Benchmark for Ti2ReB2 (P4/mbm)

Volume
- experiment: 11.09 Å³/atom (diffraction)
- calculated, BEEF-vdW: 11.2 Å³/atom
- calculated, rev-vdW-DF2: 11.1 Å³/atom
- calculated, PBE: 11.21 Å³/atom
- calculated, r2SCAN: 11.12 Å³/atom
- calculated, PBEsol: 10.92 Å³/atom
- calculated, HSE06: 11.01 Å³/atom
- calculated, r2SCAN+SOC: 11.12 Å³/atom
- calculated, PET-MAD-S 1.6 (machine-learned potential): 11.21 Å³/atom

Lattice constant a
- experiment: 5.898 Å (diffraction)
- calculated, r2SCAN: 5.927 Å
- calculated, PBEsol: 5.899 Å

Lattice constant c
- experiment: 3.189 Å (diffraction)
- calculated, r2SCAN: 3.166 Å
- calculated, PBEsol: 3.14 Å